When Cs2ZnF5 [P4/mmm, #123] (+1% biaxial strain in the (001) plane) is calculated with MS-PBEl, the V/N is 23.5 Å3/atom. We ran HISS on aluminium phosphide (AlP) [P4_2/mnm, #136] and found that its calculated Eg is 2.87 eV. Experiment gives AlP (zinc blende, F-43m) a band gap of 2.43 eV (298 K). We ran PBEsol on PbHgSSe [P3m1, #156] and found that its direction-averaged hole mass mh (harmonic mean) is 0.542 m_0, its modulus of rigidity (Hill average) is 14.82 GPa, its Hill-averaged Young's modulus is 40.40 GPa, its elastic tensor component C11 is 74.72 GPa and its elastic tensor component C12 is 34.23 GPa. When Mg2NiSi [P6_3/mmc, #194] is calculated with r2SCAN+rVV10, the E_form is -0.27 eV/atom. We ran PBEsol on beta-silicon nitride [P6_3/m, #176] (+1% biaxial strain in the (0001) plane) (remark: without LO-TO splitting) and found that its ω_max(Γ) is 1023 cm⁻¹. Experimentally, unstrained Si3N4 (P63/m) has a highest zone-centre phonon of 1047 cm⁻¹ (Raman). We ran r2SCAN+D3(BJ)-ATM on Y2CF2 [P-3m1, #164] (remark: without LO-TO splitting) and found that its ω_max(Γ) is 553 cm⁻¹. We ran PBEsol on Cd2GeSiSb4 [I-4, #82] (at 3 GPa) and found that its lowest optical phonon frequency at Γ (imaginary shown as negative) is 21.95 cm⁻¹. When RbKNa2SeS [Imm2, #44] is calculated with r²SCAN, the V/N is 28.5 Å3/atom. When GaAl2P3 [I-4m2, #119] is calculated with LDA, the calculated Eg is 1.47 eV. We ran HSE06 on W2C [I4/mcm] (remark: without LO-TO splitting) and found that its ω_max(Γ) is 662 cm⁻¹. We ran r²SCAN on In2PbCl6 [R3, #146] and found that its V/N is 29.1 Å3/atom. When Cs3Au2Cl2Br3 [I4/mmm, #139] is calculated with r2SCAN+D4 (remark: doubtful), the direction-averaged hole mass mh (harmonic mean) is 2.208 m_0. When VAl [Cmcm, #63] is calculated with r2SCAN-L, the density of states within about 0.2 eV of the Fermi energy is 0.636 states/eV per atom, the Fermi velocity averaged over the Fermi surface is 3.058 10⁵ m/s and the total energy with respect to the Cmmm structure is 100.4 meV/atom. We ran PBEsol on Sr2LaNbO6 [C2/m] and found that its direction-averaged hole mass mh (harmonic mean) is 3.280 m_0, its modulus of rigidity (Hill average) is 46.46 GPa, its Hill-averaged Young's modulus is 124.7 GPa, its Hill-averaged Poisson ratio is 0.342 and its polycrystalline longitudinal sound velocity is 5.884 km s⁻¹. When Zr2S [P63/mmc] is calculated with OFR2, the calculated Eg is 0.00 eV. We ran PET-MAD-S 1.6 (machine-learned potential) on InGa2Al2As5 [I-4m2, #119] and found that its E_form is -0.49 eV/atom. We ran r2SCAN+SOC on PdTe5 [P2/m, #10] and found that its V/N is 29.8 Å3/atom. When RbInO2 [R-3m] (on the lattice of KInO2) is calculated with HSE06, the calculated direct band gap is 4.250 eV. When HfZr5Rh4Cu2 [I4mm, #107] is calculated with PBEsol, the E_form is -0.56 eV/atom. When SbTaO4 [Pnc2, #30] is calculated with HSE06+BSE, the Eb (lowest direct exciton) is 0.517 eV, the lowest bright exciton energy is 3.615 eV and the index of refraction at 589 nm (excitons included) is 2.558. In experiments on SbTaO4 (stibiotantalite, Pna21), the refractive index is 2.404 (at 589 nm, middle principal value). We ran PBEsol on Cd4HgSe5 [R3m, #160] (at 2 GPa) and found that its V/N is 27.3 Å3/atom. We ran r2SCAN+SOC on Zr2SnN [P6_3/mmc, #194] and found that its density of states within about 0.2 eV of the Fermi energy is 0.422 states/eV per atom. We ran r²SCAN on B2PAs [P-4m2, #115] (at 16 GPa) and found that its calculated direct band gap is 1.415 eV. We ran optB86b-vdW on 10H-silicon carbide [P3m1, #156] and found that its calculated Eg is 2.04 eV. In the lab, SiC (4H, P63mc) shows a band gap of 3.26 eV (300 K). When TaTi3C2 [P-3m1, #164] is calculated with MACE-MPA-0 (machine-learned potential), the E_form is -0.67 eV/atom. When vacancy-ordered double perovskite cesium hexachlorogermanate is calculated with CAM-B3LYP, the calculated direct band gap is 6.672 eV. When Fr2KIBr2 [C2/m] is calculated with r2SCAN+D3(BJ), the E_form is -2.02 eV/atom. When Pb4CGe3 [P-4m2, #115] (-1.5% biaxial strain in the (001) plane) is calculated with rev-vdW-DF2, the calculated Eg is 0.00 eV. When Sn2C3 [I-4m2] is calculated with PBEsol, the E_form is 1.20 eV/atom. We ran r²SCAN on Ti4Ru3Ag [Pmmm, #47] and found that its density of states within about 0.2 eV of the Fermi energy is 0.663 states/eV per atom. We ran PET-OMat-S (machine-learned potential) on Zr2AuZn [Pmm2, #25] and found that its modulus of rigidity (Hill average) is 33.03 GPa, its Hill-averaged Young's modulus is 90.08 GPa, its Hill-averaged Poisson ratio is 0.363, its polycrystalline longitudinal sound velocity is 4.003 km s⁻¹, its isotropic aggregate VS is 1.854 km s⁻¹ and its θD from the mean sound velocity is 232.1 K. We ran PBEsol on YGaAl2N4 [Pmm2, #25] (+3.6% uniaxial strain along [010], other dimensions held) (remark: without LO-TO splitting) and found that its ω_max(Γ) is 673 cm⁻¹.